DFT results

According to DFT (r2SCAN), Mn5Ni (space group Pmmm, No. 47) has an atomic volume of 10.5 Å³/atom. According to DFT (r2SCAN), NiTiO3 (space group R-3) has an atomic volume of 10.1 Å³/atom. At the r2SCAN+D3(BJ) level, Sn2PtS3Se3 (space group P3m1, No. 156) (P = 1.5 GPa) shows an atomic volume of 22.0 Å³/atom. At the DFT-PBEsol level, orthorhombic rhodium germanide shows an atomic volume of 14.9 Å³/atom. In the lab, it shows a volume of 15.01 Å³/atom (diffraction). According to GFN1-xTB (tight binding), TiSi3C4 (space group Amm2, No. 38) has an atomic volume of 11.3 Å³/atom. At the DFT-PBEsol level, Mg4HgTe5 (space group R-3m, No. 166) shows an atomic volume of 26.2 Å³/atom. According to r2SCAN+D3(BJ), In2B4N3As3 (space group Amm2) has an atomic volume of 16.0 Å³/atom. According to DFT (r2SCAN), KAg2PCl6 (space group R3, No. 146) has an atomic volume of 27.7 Å³/atom.